Calculated properties

| Compound | Space group | Method | Formation energy per atom [eV per atom] | measured |
|---|---|---|---|---|
| Ca2HgN | P63/mmc, No. 194 | r²SCAN | -0.80 | - |
| AlH3 | Pnnm, No. 58 | HSE | -0.03 | formation enthalpy = -7.1 kJ/mol (powder, DSC) |